Calculated properties

## α-MoGe2
RPBE results
volume: 16.3 Å³/atom
measured: volume = 15.65 Å³/atom (diffraction)

## InGa2N3 (Cm, #8)
PW91 results
mean electron effective mass: 0.07 m_e

## calcite-type ZnCO3, biaxially strained by -1.5% in the (10-10) plane
mBJ results
mean electron effective mass: 0.89 m_e

## CoNi3Al4 (P4/mmm, #123), P = 1.5 GPa
DFT (PBEsol) results
change in volume: -0.826 %

## GeSiCSn (Pmm2, #25)
DFT (PBEsol) results
density of states within about 0.2 eV of the Fermi level: 0.284 states/eV per atom
mean Fermi velocity: 8.200 10⁵ m/s

## PbCdS2O6 (Pm, #6), biaxially strained by -0.75% in the (001) plane
DFT (PBEsol) results
longest distance from O to its first shell of neighbours: 1.552 Å
strain normal to the (001) plane: 0.586 %

## MnFePt6 (P4/mmm), +1.6% biaxial strain in the (100) plane
DFT (PBEsol) results
net magnetic moment: 1.10 μB/atom

## LiNaO (P4/nmm, #129)
DFT (PBEsol) results
mean electron effective mass: 0.49 m_e

## LaTiSi2 (Pmn2_1, #31)
DFT (PBEsol) results
volume: 19.6 Å³/atom

## L12 NbRu3
TPSS results
calculated band gap: 0.00 eV
measured: NbRu3 (phase not stated): band gap = 0 eV (a metal, no gap)

## Hf3GeO8 (P-4m2)
DFT (PBEsol) results
density: 9.576 g/cm³
mean distance to the nearest neighbour: 1.998 Å
lattice constant a: 3.496 Å
lattice constant c: 10.44 Å
mean distance from the Ge site to its 4 nearest neighbours: 1.961 Å

## SnSiO4 (P-3m1, #164)
MACE-MPA-0+D3(BJ) (machine-learned potential) results
remark: without LO-TO splitting
highest zone-center phonon frequency: 1099 cm-1

## IrAgCu2 (P2/m, #10)
r2SCAN meta-GGA results
density of states within about 0.2 eV of the Fermi level: 0.728 states/eV per atom
mean Fermi velocity: 3.880 10⁵ m/s

## WMo2VTe8 (Pm), +2.4% biaxial strain in the (001) plane
r2SCAN+rVV10 results
density of states within about 0.4 eV of the Fermi level: 0.384 states/eV per atom
energy relative to the unstrained cell: 12.84 meV/atom
mean in-plane stress, positive in tension: 3.428 GPa

## TaNbSb2 (Imm2)
PET-MAD-S 1.6 (machine-learned potential) results
bulk modulus: 119 GPa

## Sn3GeSe4 (P4/mmm, #123)
r2SCAN meta-GGA results
lattice constant a: 4.198 Å
lattice constant c: 11.81 Å
density: 5.941 g/cm³
mean distance to the nearest neighbour: 2.892 Å